Calculated properties

r²SCAN, from the optical spectrum run on Y₂SnSe₂ (space group P4/nmm) finished: intraband plasma frequency = 4.40 eV
optB86b-vdW run on Bi₂Te₃·4H₂O (space group Cm) finished: calculated density = 4.92 g/cm3, energy relative to competing phases = 24 meV/atom
r²SCAN run on HfTe₂O₆ (space group C2/m) finished: modulus of rigidity (G) = 26 GPa, E = 63 GPa
r²SCAN run on Ni3Ga3Al (space group R3m) finished: net transport spin polarization along the majority-spin direction = 0.00 %, ω_p,min over all directions = 5.34 eV, maximum directional plasma frequency ω_p,max = 6.24 eV, resistivity–mean free path product = 9.8 10⁻¹⁶ Ω m², resistivity × electron MFP, best axis = 9.3 10⁻¹⁶ Ω m², resistivity × electron MFP, worst axis = 10.8 10⁻¹⁶ Ω m²
r²SCAN+U run on FeGeO3(OH) (space group Pm) finished: modulus of rigidity (G) = 115 GPa, E = 284 GPa
HSE06 run on MgHgS2 (space group C2/m) finished: calculated minimum direct energy gap = 3.16 eV, calculated density = 5.16 g/cm3
r²SCAN run on ScZrInN (space group P6₃mc) finished: formation enthalpy = -1.31 eV/atom
r²SCAN, from the optical spectrum run on Lu₂PtTe (space group R-3m) finished: intraband plasma frequency = 3.32 eV
r²SCAN+U run on CdMn₇In₁₆O₃₂ (space group C2) (remark: the magnetic order is undecided) finished: net magnetic moment μ = 0.09 μ_B/atom
r²SCAN with the gap of HSE06, with independent particles run on pyrochlore Bi2Sn2O7 (space group Fd-3m) finished: 633 nm k value of the film = 0.00, index of refraction of the film at 633 nm = 2.31
r²SCAN run on Tm₅H₄F₁₁ (space group P-3m1) finished: bulk modulus B_0 = 75 GPa
r²SCAN+U run on CsCuO₂ (space group R-3) finished: volume per atom = 19.6 A^3/atom [experiment: CsCuO2 (Cmcm): volume = 21.59 Å³/atom (diffraction)]
r²SCAN run on Ta8InSn (space group R-3m) finished: bulk modulus B_0 = 185 GPa
r²SCAN run on PdZn5 (space group P-62m), (10-10) surface finished: E_vac − E_F = 4.06 eV
r²SCAN+rVV10 run on KMgBr3 (space group Pnma) finished: formation enthalpy = -1.84 eV/atom
r²SCAN run on ScCuGe (space group P-62m) finished: formation enthalpy = -0.71 eV/atom